formula & symmetry & case & functional & remark & result & experiment \\
\hline
CdZn3SSe3 & R3m & +2% uniaxial strain along [1-100] & revTPSS & - & harmonic mean of the directional hole effective masses 0.282 mₑ & - \\
tantalum monophosphide (TaP) & I41md & +3.38% [100]/[001] shear strain & DFT-r2SCAN & - & lowest optical phonon frequency at Γ (imaginary shown as negative) 141.0 1/cm & - \\
zinc monoselenide (ZnSe) & P3m1 & - & DFT-PBE & - & theoretical E_g (direct) 1.182 eV & ZnSe (F-43m): band gap = 2.67 eV (300 K, direct) \\
2H-tungsten(IV) telluride & - & - & optB88-vdW & without LO-TO splitting & highest Γ-point phonon frequency 232 1/cm & - \\
cubic indium monoarsenide & F-43m & under 4 GPa & DFT-PBE & - & unit-cell edge length a 6.034 angstrom; density 5.737 g cm⁻³; mean nearest-neighbour distance 2.613 angstrom; ⟨d⟩ from the In site to its 4 NNs 2.613 angstrom & InAs (F-43m) at ambient pressure: a = 6.06 Å (300 K); InAs (cubic, F-43m) at ambient pressure: density = 5.67 g/cm³ (298 K) \\
CdPtH6 & R-3 & - & DFT-PBEsol & - & density 7.281 g cm⁻³; mean nearest-neighbour distance 1.690 angstrom; unit-cell edge length a 4.548 angstrom; c lattice constant 11.98 angstrom; average first-shell bond length around the H site 1.641 angstrom & - \\
trigonal tellurium & - & under uniaxial strain of +0.75% in the [1-100] direction & DFT-PBEsol & - & lowest optical phonon frequency at Γ (imaginary shown as negative) 81.15 1/cm & - \\
Cr2IrB2 & Pnnm & - & DFT-PBE & - & heat of formation -0.38 eV per atom & - \\
ScNbSi4 & I4/mmm & - & DFT-PBEsol & - & unit-cell edge length a 5.087 angstrom; c lattice constant 7.930 angstrom; density 4.050 g cm⁻³; mean nearest-neighbour distance 2.588 angstrom & - \\
Hg2Sn & Fm-3m & - & DFT (LDA) & without LO-TO splitting & highest Γ-point phonon frequency 97 1/cm & - \\
lanthanum metal (La) & Im-3m & - & DFT-r2SCAN & - & average volume per atom 38.5 A^3/atom & La (Fm-3m): volume = 37.03 Å³/atom (diffraction) \\
MnCo3 & P4/mmm & +2% isotropic strain within the (001) plane & MACE-MPA-0 (machine-learned potential) & - & strain energy per atom 4.183 meV atom⁻¹; mean in-plane stress (negative in compression) 3.046 GPa & - \\
orthorhombic Ba2SiO4 & Pnma & - & DFT-PBE & doubtful & harmonic mean of the directional hole effective masses 2.748 mₑ & - \\
Y4AgHg2Cd & R-3m & - & MACE-MPA-0 (machine-learned potential) & - & elastic modulus C44 23.16 GPa; Poisson's ratio (Hill) 0.309; longitudinal acoustic velocity (polycrystalline average) 3.489 km s⁻¹; shear sound speed (polycrystalline) 1.833 km s⁻¹; Debye temperature from elastic wave velocities 207.2 K & - \\
tetragonal PbTiO3 & P4mm & +2% biaxial strain in the (001) plane, other dimensions held & DFT-PBEsol & - & strain energy per atom 9.672 meV atom⁻¹; mean in-plane stress (negative in compression) 6.254 GPa & - \\
In2VCS & P-6m2 & - & DFT-PBE & - & DOS near E_F (about ±0.2 eV) 0.639 states/eV per atom; spin polarization near E_F 42.34 %; maximum local spin moment 0.657 μB & - \\
rock-salt cadmium monosulfide & Fm-3m & initially in the B1 phase & PBE+D4 & - & average volume per atom 20.0 A^3/atom & CdS (F-43m): volume = 24.81 Å³/atom (diffraction) \\
Pb2ZrTiO6 & Pmm2 & - & DFT-r2SCAN & - & unit-cell edge length a 4.030 angstrom; b 7.975 angstrom; c lattice constant 4.299 angstrom; density 7.806 g cm⁻³; mean nearest-neighbour distance 2.039 angstrom; minimum first-shell coordination distance d_min of O 1.763 angstrom & - \\
InB5As6 & Amm2 & under 3 GPa & rev-vdW-DF2 & - & DOS near E_F (about ±0.4 eV) 0.116 states/eV per atom & - \\
Zn3HgTe4 & Amm2 & Imm2 order & DFT-PBEsol & - & average volume per atom 29.5 A^3/atom & - \\
cubic disodium molybdate & - & +2% equibiaxial strain in (001), other strain components zero & DFT-r2SCAN & without LO-TO splitting & highest Γ-point phonon frequency 899 1/cm & unstrained Na2MoO4 (cubic spinel, Fd-3m): highest zone-centre phonon = 888 cm⁻¹ (powder, 300 K, Raman spectroscopy) \\
WSTe & - & two-dimensional (2D) nanosheet & DFT-r2SCAN & doubtful & electron affinity 2.97 eV & - \\
CsCl-type CoFe & - & - & WC & - & DOS near E_F (about ±0.2 eV) 0.821 states/eV per atom; average v_F 3.666 10⁵ m/s; spin polarization near E_F -61.71 %; maximum local spin moment 2.724 μB & ordered moment = 2.9 μB (for Fe) \\
TaAg3 & Pm-3m & under uniaxial strain of +1.5% in the [111] direction & rev-vdW-DF2 & - & theoretical energy band gap 0.00 eV & - \\
NbMo2CrN4 & P-3m1 & - & MACE-MPA-0 (machine-learned potential) & - & heat of formation -0.56 eV per atom & - \\
Mg2BeZnTe4 & R3m & - & DFT (LDA) & - & harmonic mean of the directional hole effective masses 0.348 mₑ & - \\
wurtzite indium monoantimonide & - & - & DFT-PBE & - & lowest optical phonon frequency at Γ (imaginary shown as negative) 25.16 1/cm & - \\
CsCl-type nickel monoaluminide & - & under 8 GPa & DFT-r2SCAN & - & DOS near E_F (about ±0.2 eV) 0.381 states/eV per atom; average v_F 7.800 10⁵ m/s; temperature of fusion (T_fus) 2395 K & NiAl (Pm-3m) at ambient pressure: melting point = 1955 K (differential thermal analysis) \\
CoAg3Cu2Sn6 & P-3m1 & - & DFT-PBEsol & - & average volume per atom 19.9 A^3/atom & - \\
Ru3Ga & I4/mmm & - & DFT-PBEsol & - & DOS near E_F (about ±0.2 eV) 1.175 states/eV per atom; average v_F 3.493 10⁵ m/s & - \\
SnReTe4 & P-6m2 & - & SCAN & - & DOS near E_F (about ±0.2 eV) 0.590 states/eV per atom & - \\
NaLiTa2O4 & P-3m1 & - & DFT-PBE & - & static ε_r 13.0 & - \\